Calculated properties

Au2Ga2In (space group P-3m1, trigonal) / r²SCAN+rVV10 / theoretical density 10.67 g/cc / formation energy with respect to competing phases 79 meV atom⁻¹ / crystal binding energy relative to isolated atoms 3.44 eV/atom / total DOS at the Fermi energy 0.33 per eV per atom
ZnMoO4 (space group P-1) / HSE06 hybrid DFT / theoretical bandgap energy 5.32 eV; vs experiment: optical gap = 3.96 eV (roughly, as the cut-off of a 2 mm thickness, at an unstated temperature, by optical transmission, on a single crystal)